First-principles data

According to DFT (PBEsol), a neutral Sb vacancy in a sheet of TiSbSe4 (36-atom cell, from the pure elements) has a formation enthalpy of 1.86 eV.

According to DFT (LDA), B5N3As2 in Cm (remark: doubtful: it includes the strain energy of another functional's geometry) has a formation energy per atom of -0.38 eV per atom.

At the DFT (r2SCAN) level, the point defect V_Sb^{×} (9-fold site) in GaZr2Sb3 in P-4m2 (cell size N_atoms = 24) shows a mean outward displacement of first-shell atoms from the defect site of 0.019 Å and a maximum host-atom displacement of 0.091 Å.

According to DFT (LDA), the point defect Nb_Mo^{×} in MoVNb2 in Fm-3m (cell size N_atoms = 32) has an average DOS within approximately ±0.4 eV of the Fermi level of 1.286 states/eV per atom.

According to DFT (r2SCAN), the point defect Au_Rh (8-fold site) in Zn4NiRh3 in P4/mmm (on 1 of 12 sublattice sites) has a cell length a of 2.975 Å, a unit-cell parameter c of 11.74 Å, an average distance from the dopant site to its 8 nearest neighbors of 2.654 Å and a per-atom volume change ΔV/V0 of 0.842 %.

According to PET-OMat-S (machine-learned potential), the point defect Sn_Rh^{×} in SnPdPtRh in Pmmm (32-atom host supercell, chemical potentials taken from the elemental phases) has a formation enthalpy of 0.26 eV.

At the DD-RSH-CAM level, the point defect Si_N in CsC2N2I3 in Pmmn (on 1 of 8 sublattice sites) shows a computed energy gap between occupied and unoccupied states of 2.531 eV, a net magnetic moment of the simulation cell (spin only) of 1 μB and a largest atomic spin magnetic moment of 0.338 μB.

According to r2SCAN+SOC, Zn3Au2Rh in P4/mmm has a volume of 14.8 Å^3/atom.

At the DFT (LDA) level, a (100) slab of cesium lead bromide (CsPbBr3) in Cmcm (thickness t = 8.9 Å) shows an E_vac − E_CBM of 3.16 eV.

At the BLYP level, the point defect Y_Pt in A15 PtTi3 (x_Y = 25%) (remark: doubtful: the average over energy may be far from the value at the Fermi level itself, and can even change the other way) shows an average DOS within approximately ±0.4 eV of the Fermi level of 1.393 states/eV per atom.

At the DFT (r2SCAN) level, Cu4Hf3Si4 in Immm shows a volume of 14.5 Å^3/atom.

At the DFT (PBEsol) level, a (100) film of Pd2PtCo3 (approximately 11 Å thick, indexed in the ordered unit cell, with Cu on the outermost Pd sites) shows a computed band gap of 0.00 eV.

According to DFT (PBEsol), the point defect V_Nb^{×} in strontium iron niobate (Sr2FeNbO6) in P21/c (40-atom host supercell, chemical potentials taken from the elemental phases) (remark: not the ground state) has a formation enthalpy of 8.21 eV.

According to SevenNet-l3i5 (machine-learned potential), the point defect V_Hf^{×} (site 1 of 2) in Nb2ZrHf3N6 in P-6m2 (48-atom host supercell, chemical potentials taken from the elemental phases) has a formation enthalpy of 3.29 eV.

According to HSE12s, Ga3In5P4As4 in P3m1 (remark: doubtful: the result may owe much to the strain of another method's geometry) has a computed widest band gap in the vicinity of the Fermi level of 0.927 eV and a computed energy gap between occupied and unoccupied states of 0.927 eV.

According to DFT (r2SCAN), the (0001) Au6GeBi2 surface in P-3m1 (thickness t = 11.6 Å) (remark: doubtful: it includes the strain energy of another functional's geometry) has a specific surface energy of 0.64 J m-2.

At the DFT (LDA) level, the (110) NiRu4Zr5 surface in P4/mmm (thickness t = 6.8 Å) shows a work function of 4.02 eV.

According to hybrid DFT (HSE06), a (11-20) slab of strontium metatantalate (SrTa2O6) in P-31m (thickness t = 10.6 Å) has a computed Eg^dir of 5.896 eV. In the lab, bulk SrTa2O6 (orthorhombic, Pnma) shows a band gap of 4.4 eV.

At the MACE-MPA-0 (machine-learned potential) level, a sheet of SnGe5S6 shows a formation energy per atom of -0.27 eV per atom.

According to DFT (PBEsol), the (001) surface of NbVMo3 in Cmcm (8.8 Å film) has a computed band gap of 0.00 eV.

At the PET-OMat-S (machine-learned potential) level, ScSrAs in P4/nmm shows a lowest optical phonon frequency at Γ (imaginary shown as negative) of 66.74 cm^-1.

At the hybrid DFT (HSE06) level, the point defect Ni_Rh (site 1 of 2) in RhSi3As2 in P1 (on 1 of 6 sublattice sites) shows a computed energy gap between occupied and unoccupied states of 0.000 eV.

At the HISS level, Rb3ScF6 in Fm-3m shows a computed band gap of 9.28 eV.

At the DFT (PBEsol) level, the (100) Rh4WMg3 surface in I4/mmm (thickness t = 10.9 Å) shows an average DOS within approximately ±0.2 eV of the Fermi level of 0.480 states/eV per atom.

According to HSE12s, Co4Ta2HfGe2Si2 in Immm (remark: doubtful: it includes the strain energy of another functional's geometry) has an E_mix (ref. Ta3Co4Ge2Si2 and Hf3Co4Ge2Si2, both Immm) of -5.084 meV per atom.

According to hybrid DFT (HSE06), the (001) surface of Ti2MoGe2Si4 in C222 (6.5 Å film) has a computed band gap of 0.00 eV.

At the DFT (r2SCAN) level, the (110) surface of FeCo2Pt in P4mm (5.6 Å film) (remark: doubtful: it includes the strain energy of another functional's geometry) shows a specific surface energy of 2.31 J m-2.

According to hybrid DFT (HSE06), the (110) Al3Ag surface in P4/nmm (thickness t = 8.1 Å) (remark: doubtful: it includes the strain energy of another functional's geometry) has a specific surface energy of 1.02 J m-2.

At the hybrid DFT (HSE06) level, the point defect Mo_W (site 2 of 2) in W2BiCuO8 in P1 (on 1 of 8 sublattice sites) (remark: doubtful: the cells may differ in a second way, such as a distortion that only some of them made, so their differences needn't come from the stated change) shows a computed widest band gap in the vicinity of the Fermi level of 1.800 eV and a computed energy gap between occupied and unoccupied states of 1.800 eV. When undoped W2BiCuO8 (P1) is measured, the band gap is 1.97 eV (powder, band-edge photoluminescence).

At the DFT (r2SCAN) level, the (100) AlGa2AgLa surface in I-4m2 (thickness t = 4.3 Å) shows an average DOS within approximately ±0.2 eV of the Fermi level of 0.492 states/eV per atom.

At the DFT (r2SCAN) level, the (010) CrTl2AgCl6 surface in C2/m (thickness t = 13.8 Å) shows a largest atomic spin magnetic moment of 2.932 μB.

According to DFT (r2SCAN), the point defect Ti_Sn in L12 SnNi3 (x_Ti = 12.5%) has a cell length a of 3.674 Å, an average distance from the dopant site to its 12 nearest neighbors of 2.550 Å and a per-atom volume change ΔV/V0 of -1.157 %.